[HSE06+D3] tetragonal BaMn₂Sb₂ (space group I4/mmm) (remark: D3 may have made this false): average volume per atom = 27 Å3/atom
[HSE06 with spin-orbit coupling] chalcopyrite cadmium silicon diarsenide, single point on the r2SCAN geometry: calculated direct band gap = 1.38 eV [measured: band gap 1.55 eV]
[MS2] P2Se5 (space group P21/c): formation energy = 0.0 eV per atom
[r²SCANh] orthorhombic CsLu₇S₁₁ (space group Cmce): formation energy = -2.3 eV per atom
[PBE] tetragonal lanthanum oxide bromide (space group P4/nmm) (remark: it relaxed far from the starting structure): lattice parameter a = 4.086 Å, c-axis length = 8.845 Å [measured: a = 4.14, c = 7.36 Å (PbFCl type)]
[revPBE+D3] orthorhombic perovskite thulium orthoferrite: average volume per atom = 11 Å3/atom [measured: volume 11.10 Å³/atom (diffraction)]
[rVV10] bixbyite diindium trioxide: formation energy = -1.7 eV per atom [measured: formation enthalpy -221.3 kcal/mol (298 K)]
[CAM-B3LYP] rock-salt manganous oxide, based on the r²SCAN + U crystal structure: calculated direct band gap = 6.92 eV
[PBEsol] rutile manganous fluoride (space group P4₂/mnm): formation energy = -2.2 eV per atom [measured: formation enthalpy -803 kJ/mol (298 K)]
[B3LYP] orthorhombic Fe₃Al₂Si₄ (space group Cmcm): calculated energy gap = 0.0 eV
[SCAN] chromium aluminium carbide MAX phase (space group P6₃/mmc): formation energy = -0.1 eV per atom
[HSE06] spinel mercury thiochromite: spin magnetic moment of Cr = 2.87 μB [measured: ordered moment 2.71 μB (for Cr, 4.2 K)]
[HSE06 with spin-orbit coupling] monoclinic dicopper tin trisulfide (space group Cc), single point on the r2SCAN geometry: calculated direct band gap = 0.57 eV
[revPBE+D3] Magnéli phase W₁₀O₂₉ (remark: D3 may have made this false): spin magnetic moment of W = 0.00 μB
[r2SCAN] witherite (BaCO3) (space group Pnma): cohesive energy (Ec) = 6.06 eV per atom
[HSE06+D3] CdCl2-type cobaltous chloride (space group R3̄m) (remark: D3 may have made this false): static εr = 5
[rVV10] hexagonal YbAgGe (space group P6̄2m): spin magnetic moment of Yb = 0.00 μB [measured: ordered moment 1.62 μB (for Yb, neutron diffraction)]
[PBE0] α-divanadium pentoxide (space group Pmmn): average volume per atom = 14 Å3/atom [measured: volume 12.65 Å³/atom (diffraction)]
[rev-vdW-DF2] rock-salt HfN (space group Fm-3m): lattice parameter a = 4.526 Å [measured: a = 4.53 Å (cubic, 298 K)]
[PBE0] EuIr2Si2 (space group I4/mmm): average volume per atom = 17 Å3/atom [measured: volume 16.78 Å³/atom (diffraction)]
[r2SCAN] hexagonal Sc₅Ge₃ (space group P6₃/mcm): cohesive energy (Ec) = 4.89 eV per atom
[r²SCAN+D3] orthorhombic iron ditelluride: lattice parameter a = 5.214 Å, lattice constant b = 6.209 Å, c-axis length = 3.856 Å [measured: a = 5.26 Å (ε, oP6, on the paper's own axes)]
[r²SCAN+rVV10, Reuss's bound at 300 K] orthorhombic caesium tetrachlorocuprate (space group Pnma): bulk modulus = 14 GPa [measured: bulk modulus 15 GPa]
[BLYP] LuCo3 (space group R-3m): formation energy = -0.3 eV per atom
[BEEF-vdW] zinc-blende gallium monoarsenide: formation energy = -0.4 eV per atom [measured: formation enthalpy -71 kJ/mol, or -0.368 eV/atom (298 K)]
[r²SCAN+D3] rhombohedral CuSiO₃·H₂O (space group R3̄): spin magnetic moment of Cu = 0.70 μB
[MS2] alpha-samarium metal (space group R3̄m) (remark: 4f moments left out): spin magnetic moment of Sm = 0.00 μB [measured: ordered moment 0.1 μB (rhombohedral, for Sm)]
[LDA] rutile nickelous fluoride: elastic constant C33 = 241 GPa, elastic constant C44 = 41.9 GPa, elastic constant C66 = 112 GPa [measured: C33 220.8 GPa (300 K, ultrasonic pulse superposition), C44 46.5 GPa (300 K, ultrasonic pulse superposition), C66 99.4 GPa (300 K, ultrasonic pulse superposition)]
[PET-MAD (a learned potential that was trained on r²SCAN), at its own relaxed structure and not DFT's] monoclinic GeP (space group C2/m): average volume per atom = 22 Å3/atom [measured: volume 20.75 Å³/atom (90 K, diffraction)]
[r²SCAN0] calcite-type vanadium(III) borate: net magnetization = 0.4 μB per atom [measured: saturation moment per atom 0.362 μB (single crystal, static magnetisation)]
[optB88-vdW] monoclinic digallium trisulfide: lattice parameter a = 11.221 Å, lattice constant b = 6.459 Å, c-axis length = 7.106 Å, β = 121.06 deg [measured: a = 11.127, b = 6.412, c = 7.038 Å (monoclinic alpha'-Ga2S3, 300 K, powder XRD, on the paper's own axes)]
[PET-MAD, harmonic, on a structure that the potential relaxed and DFT didn't] rock-salt TiN (space group Fm-3m): zone-center TO phonon frequency = 535 cm^-1